Task: estimate the BLYP result for wurtzite Si₀.₅Ge₀.₅ (P6₃mc, No. 186) (+1.2% [112̄0] uniaxial strain) (remark: without LO-TO splitting).
Answer: highest Γ-point phonon frequency 379 1/cm
As measured, Si0.5Ge0.5 (diamond-type random alloy, Fd-3m) has a highest zone-centre phonon of 490 cm⁻¹ (film, 300 K, Raman scattering).

Task: estimate the optB88-vdW result for KF (Fm-3m) (remark: doubtful).
Answer: directionally averaged hole effective mass (harmonic mean) 2.730 m_0

Task: estimate the MACE-MPA-0 (machine-learned potential) result for NiSb (P63/mmc) (started as wurtzite).
Answer: V/N 21.5 Å^3/atom

Task: estimate the revPBE result for tetragonal NiPt₂Fe (P4/mmm, No. 123) (-2% [001] uniaxial strain).
Answer: DOS within ~0.2 eV of EF 0.796 states/eV per atom, ⟨vF⟩ 3.737 10⁵ m/s, spin polarisation of the electronic states near the Fermi level -53.93 % and maximum spin magnetic moment on a single atom 3.172 μB

Task: estimate the SevenNet-l3i5 (machine-learned potential) result for hexagonal Mg₆SiO₈ (P6₃mc, No. 186).
Answer: formation energy from the elements -2.13 eV atom⁻¹

Q: What does DFT-LDA give for trigonal ReMo₂NbS₈ (P3m1, No. 156) (ε_biax = +3% in the (0001) plane) (remark: doubtful)?
A: The maximum spin magnetic moment on a single atom is 0.000 μB.

Q: What does DFT (PBE) give for fluorite CdF2 (Fm-3m) (+2.4% biaxial strain in the (111) plane)?
A: The theoretical energy band gap is 2.82 eV.
Measurements on unstrained CdF2 (cubic fluorite, Fm-3m) find a band gap of 8.0 eV.

Q: What does PET-OMat-S (machine-learned potential) give for cubic NbTe₂ (Pa3̄, No. 205)?
A: The V/N is 27.7 Å^3/atom.
Experimentally, NbTe2 (C2/m) has a volume of 26.20 Å³/atom (diffraction).

Task: estimate the MACE-MPA-0 (machine-learned potential) result for orthorhombic Hf₂GeO₆ (Immm, No. 71) (remark: without LO-TO splitting).
Answer: highest Γ-point phonon frequency 641 1/cm

Task: estimate the PBE0@PBE result for tetragonal HfAl₂SrO₆ (P4/mmm, No. 123) (at 6 gigapascals).
Answer: theoretical smallest direct gap 5.356 eV

Task: estimate the DFT (r2SCAN) result for tetragonal CdPbS₂ (I4/mcm, No. 140) (at 4.5 gigapascals).
Answer: V/N 21.3 Å^3/atom

Q: What does MS2 give for 2H-MoTe2 (P63/mmc) (-1% uniaxial strain along [11-20])?
A: The theoretical smallest direct gap is 1.034 eV.
When unstrained MoTe2 (P63/mmc) is measured, the smallest direct gap is 1.03 eV (room-temperature photoluminescence).

Task: estimate the DFT-LDA result for hexagonal ordered Sn₀.₅Si₀.₅C (P6̄m2, No. 187) (fixed GeSiC₂ cell).
Answer: theoretical energy band gap 0.25 eV

Task: estimate the DFT (PBEsol) result for InGaAl2O6 (R3) (-2.4% biaxial strain in the (10-10) plane).
Answer: effective mass of electrons 0.31 m_0

Q: What does DFT (r2SCAN) give for orthorhombic SnCu₂Au (Pmmn, No. 59) ([001]–[010] shear strain: +2.25%)?
A: The DOS within ~0.2 eV of EF is 0.249 states/eV per atom, the E_strain is 0.450 meV per atom and the τ is 0.466 GPa.

Q: What does PBE+D3(BJ) give for Zr2WMoS8 (Pm) (+2% biaxial strain in the (001) plane)?
A: The a is 5.976 Å, the b lattice parameter is 3.371 Å, the cell length c is 11.82 Å, the crystal density is 5.095 g/cm³, the average nearest-neighbor distance is 2.456 Å and the shortest Zr–neighbor distance in the first coordination shell is 2.533 Å.

Q: What does WC give for a two-dimensional crystal of As₂Te₃ (in-plane strain: +1.2%, biaxial)?
A: The ionization potential is 4.72 eV.

Task: estimate the PBE+D3(BJ) result for rhombohedral InTe (R3m, No. 160).
Answer: C33 32.57 GPa and C44 11.30 GPa

Q: What does PET-OMAD-S (machine-learned potential) give for rhombohedral ordered In₀.₅Al₀.₅As₀.₅Sb₀.₅ (R3m, No. 160) (remark: without LO-TO splitting)?
A: The highest Γ-point phonon frequency is 339 1/cm.

Q: What does HSE06@PBE give for wurtzite ZnO (P63mc) (-1.6% uniaxial strain along [1-100])?
A: The theoretical energy band gap is 2.44 eV.
Measurements on unstrained ZnO (wurtzite, P63mc) find a band gap of 3.37 eV.

Q: What does DFT (PBEsol) give for TaTi3Si3Ge (Pmm2) (-2.4% biaxial strain in the (001) plane)?
A: The V/N is 14.5 Å^3/atom.

Q: What does DFT (PBE) give for wurtzite GaAs (P6₃mc, No. 186)?
A: The vt (polycrystal) is 2.778 km/s and the Debye temperature ΘD from the average sound velocity is 318.0 K.
Measurements on GaAs (F-43m) find a transverse speed of sound of 3.35 km/s (300 K). Measurements on GaAs (zincblende, F-43m) find a Debye temperature of 340 K.

Q: What does DFT-LDA give for 24R-SiC (under biaxial strain of +3.6% in the (0001) plane, other dimensions fixed)?
A: The average nearest-neighbor distance is 1.897 Å, the shortest C–neighbor distance in the first coordination shell is 1.895 Å and the longest center-to-vertex distance in the C coordination polyhedron is 1.935 Å.

Task: estimate the DFT (PBEsol) result for NiAs-type CrTe (P63/mmc) (spins ferromagnetic).
Answer: a 4.057 Å, cell length c 6.040 Å, crystal density 6.929 g/cm³ and average nearest-neighbor distance 2.787 Å
When CrTe (hexagonal pyrrhotite structure, P63/mmc) is measured, a = 3.989, c = 6.224 Å.